DFT results

monoclinic AgCoP2O7 (P2_1) by PBE+U => lattice constant a 5.006 Å, lattice constant b 8.634 Å, lattice constant c 7.075 Å, β of the conventional cell 107.9 °
orthorhombic Li2FeVF7 (Imm2) by PBE+U => lattice constant a 7.754 Å, lattice constant b 10.66 Å, lattice constant c 6.928 Å
Cu6FeGeS8 (F-43m) by DFT-PBEsol => lattice constant a 10.36 Å, density 4.577 g/cm³, mean distance to the nearest neighbour 2.225 Å, shortest distance from Fe to its first shell of neighbours 2.178 Å, longest distance from Fe to its first shell of neighbours 2.178 Å
rhombohedral magnesium germanium nitride (MgGeN2) (R3m) by DFT-PBEsol => lattice constant a 3.203 Å, lattice constant c 16.24 Å, density 4.312 g/cm³, mean distance to the nearest neighbour 1.884 Å; vs measured: MgGeN2 (Pna21): density = 4.41 g/cm³ (X-ray density, X-ray powder diffraction)
InAlSe3 (C2/m), +4.5% uniaxial strain along [100] by DFT-PBEsol => lattice constant a 17.07 Å, lattice constant b 3.878 Å, lattice constant c 7.540 Å, density 5.179 g/cm³, mean distance to the nearest neighbour 2.556 Å, shortest distance from In to its first shell of neighbours 2.549 Å
tetragonal Sr2TiRuO6 (I4/m), +3% [001] uniaxial strain by DFT-PBEsol => lattice constant a 5.458 Å, lattice constant c 8.055 Å, density 5.816 g/cm³, mean distance to the nearest neighbour 2.090 Å, shortest distance from O to its first shell of neighbours 1.931 Å, longest distance from O to its first shell of neighbours 2.016 Å
1T''-niobium ditelluride by PBE+D3(BJ) => lattice constant a 14.39 Å, lattice constant b 3.605 Å, lattice constant c 9.205 Å, density 7.697 g/cm³, mean distance to the nearest neighbour 2.740 Å, β of the conventional cell 109.4 °; vs measured: a = 19.39, b = 3.64, c = 9.38 Å (powder, X-ray diffraction, on the paper's own axes), density = 7.6 g/cm³
orthorhombic NiCdO4 (Imma), under an applied pressure of 6 GPa by DFT-PBEsol => lattice constant a 5.132 Å, lattice constant b 6.079 Å, lattice constant c 9.655 Å, density 5.185 g/cm³, mean distance to the nearest neighbour 1.735 Å, shortest distance from Ni to its first shell of neighbours 1.829 Å
Ca2FeMoO6 (P21/c), +3% biaxial strain in the (010) plane by DFT-PBEsol (remark: doubtful) => lattice constant a 5.452 Å, lattice constant b 5.214 Å, lattice constant c 9.453 Å, density 4.946 g/cm³, mean distance to the nearest neighbour 2.021 Å, shortest distance from O to its first shell of neighbours 1.913 Å; vs measured: Ca2FeMoO6 (P21/c): b = 5.522 Å (295 K, powder diffraction, on the paper's own axes)
rhombohedral InCu7O4 (R-3m), under an applied pressure of 4 GPa by DFT-PBE => lattice constant a 6.209 Å, lattice constant c 14.82 Å, density 6.280 g/cm³, mean distance to the nearest neighbour 1.901 Å, shortest distance from Cu to its first shell of neighbours 1.796 Å, longest distance from Cu to its first shell of neighbours 1.896 Å
rhombohedral ordered Sn2.5Ge0.5C2 (R3m), (0001) biaxial strain, ε = +0.75% by rev-vdW-DF2 => lattice constant a 3.698 Å, lattice constant c 46.83 Å, density 6.415 g/cm³, mean distance to the nearest neighbour 2.243 Å, shortest distance from Ge to its first shell of neighbours 2.535 Å, longest distance from Ge to its first shell of neighbours 2.660 Å
quartz-type germania, -0.75% [1-100] uniaxial strain by DFT-PBEsol => lattice constant a 4.962 Å, lattice constant c 5.698 Å, density 4.269 g/cm³, mean distance to the nearest neighbour 1.752 Å, shortest distance from Ge to its first shell of neighbours 1.751 Å, longest distance from Ge to its first shell of neighbours 1.758 Å; vs measured: unstrained GeO2 (α, quartz type (C8), P3121): a = 4.99, c = 5.65 Å; unstrained GeO2 (α-quartz type, P3121): density = 4.2797 g/cm³ (299 K, X-ray density)